First-principles data

formula & symmetry & system & method & mean atomic volume [A^3/atom] & measured \\
\hline
monoclinic Ba1 Ga2 Si1 Te6 & C2, #5 & spin-unpolarized & r2SCAN+rVV10 & 35.1 & - \\
CsCeTe4 & P4/nbm & - & r2SCAN+rVV10 & 38.5 & - \\
NiPdO4 & P2/c & - & r2SCAN+rVV10 & 10.4 & - \\
orthorhombic Al1 Cl1 O1 & Pmmn, #59 & - & r2SCAN+rVV10 & 14.7 & volume 16.71 Å³/atom (diffraction) \\
tetragonal Hg1 K1 Na1 O2 & P4/nmm, #129 & - & r2SCAN & 21.1 & - \\
Y₃Ga₅O₁₂ garnet & - & - & r2SCAN & 11.6 & volume 11.55 Å³/atom (diffraction) \\
tetragonal Fe1 Pr1 Si3 & I4mm, #107 & - & r2SCAN & 16.6 & - \\
HfPSe & P4/nmm & - & r2SCAN & 20.0 & - \\
SrLaCu4 & P6/mmm & - & r2SCAN & 21.5 & - \\
rhombohedral Na3 O4 P1 & R3c, #161 & - & r2SCAN & 12.2 & - \\
orthorhombic B5 Be1 Ta3 & Amm2, #38 & - & r2SCAN & 9.3 & - \\
KBr & P42/mmc & - & r2SCAN & 48.2 & KBr (Fm-3m): volume 35.69 Å³/atom (diffraction) \\
monoclinic Ni1 Si2 Y2 & C2/m, #12 & - & r2SCAN & 18.9 & - \\
trigonal As2 Na2 Th1 & P-3m1, #164 & - & r2SCAN & 26.4 & - \\
K2LiP & P63/mmc & - & r2SCAN+rVV10 & 26.8 & - \\
orthorhombic Hf1 Si1 Te1 & Cmcm, #63 & - & PBE & 25.2 & Hf1 Si1 Te1 (P4/nmm): volume 21.84 Å³/atom (diffraction) \\
hexagonal N1 Tl1 Zr2 & P6₃/mmc, #194 & - & r2SCAN & 17.7 & - \\
rhombohedral Ca1 H5 La1 & R3m, #160 & - & r2SCAN & 12.1 & - \\
YNb3N6 & Cm & - & r2SCAN & 14.2 & - \\
cubic Hf8 Ni9 Sn8 & F-43m, #216 & - & r2SCAN & 18.1 & - \\
rock-salt SrO & Fm-3m, #225 & - & r2SCAN & 17.2 & volume 17.18 Å³/atom (diffraction) \\
trigonal Ag1 Pd2 Re2 & P-3m1, #164 & - & r2SCAN & 15.2 & - \\
tetragonal B1 F4 Rb1 & P4₂/nmc, #137 & - & r2SCAN & 15.7 & B1 F4 Rb1 (Pnma): volume 15.61 Å³/atom (diffraction) \\
Ba2NiMnO6 & P-3m1 & - & r2SCAN+U & 13.5 & - \\
tetragonal C2 La3 N2 & I4/mmm, #139 & - & r2SCAN+rVV10 & 18.4 & - \\
rhombohedral Cl1 Ge1 S3 & R32, #155 & - & r2SCAN+D4 & 29.1 & - \\
trigonal Ir1 Li1 Te2 & P-3m1, #164 & - & r2SCAN & 22.1 & - \\
Zn5O2(PO4)2 & P21/c & - & r2SCAN & 11.3 & - \\
β-K2SO4-type Cs₂ZnCl₄ & - & - & r2SCAN & 33.6 & - \\
tetragonal Ge3 La1 Ru1 & I4mm, #107 & - & r2SCAN+rVV10 & 19.7 & - \\
tetragonal Ga1 Na1 S4 Sn1 & I-4, #82 & - & r2SCAN & 25.7 & - \\
rhombohedral F6 Ga1 In1 & R-3, #148 & - & r2SCAN & 13.0 & - \\